According to vdW-DF-cx, Reuss's bound, as under hydrostatic pressure, Ca2N (space group R-3m, #166) has a bulk elastic modulus of 34 GPa. In the lab, it shows a bulk modulus of 45 GPa (synchrotron powder XRD in a diamond-anvil cell at room temperature).

According to DFT-LDA, bcc Ta has a bulk elastic modulus of 219 GPa. Measurements on Ta (Im-3m) find a bulk modulus of 192 GPa (bcc, single crystal, 300 K, adiabatic).

At the BLYP, Reuss's bound, as under hydrostatic pressure level, Ca5(PO4)3F (space group P63/m, #176) shows a bulk elastic modulus of 72 GPa. In experiments on it, the bulk modulus is 94 GPa (fluorapatite, mineral, ultrasonic).

At the BLYP level, face-centered cubic Au shows a bulk elastic modulus of 103 GPa. Measurements on it find a bulk modulus of 167 GPa.

According to r2SCANh, matlockite-type BaClF has a bulk elastic modulus of 47 GPa. In the lab, it shows a bulk modulus of 45 GPa (powder, high-pressure X-ray diffraction).

According to r²SCAN, 413 MAX phase AlTi4N3 has a bulk elastic modulus of 213 GPa. Experiment gives it a bulk modulus of 216 GPa (powder, synchrotron X-ray diffraction in a diamond anvil cell to 55 GPa).

According to r2SCANh, tetragonal BaWO4 has a bulk elastic modulus of 63 GPa. In the lab, it shows a bulk modulus of 52 GPa (scheelite, 300 K, powder x-ray diffraction under pressure).

At the PBE+D3, Reuss's bound, as under hydrostatic pressure level, Ba2YCu4O8 (Y124) shows a bulk elastic modulus of 107 GPa. As measured, it has a bulk modulus of 112 GPa (powder, fitted with B' = 8, high-pressure X-ray diffraction).

At the HSEsol level, CuSiO3·H2O (space group R-3) shows a bulk elastic modulus of 103 GPa.

According to AM05, CsCl-type TlBr (space group Pm-3m) has a bulk elastic modulus of 22 GPa. As measured, TlBr (Pm-3m) has a bulk modulus of 22.5 GPa.

According to BLYP, galena (PbS) (space group Fm-3m, #225) has a bulk elastic modulus of 46 GPa. In experiments on it, the bulk modulus is 52.8 GPa.

According to r2SCAN0, CaZn2 (space group Imma) has a bulk elastic modulus of 47 GPa.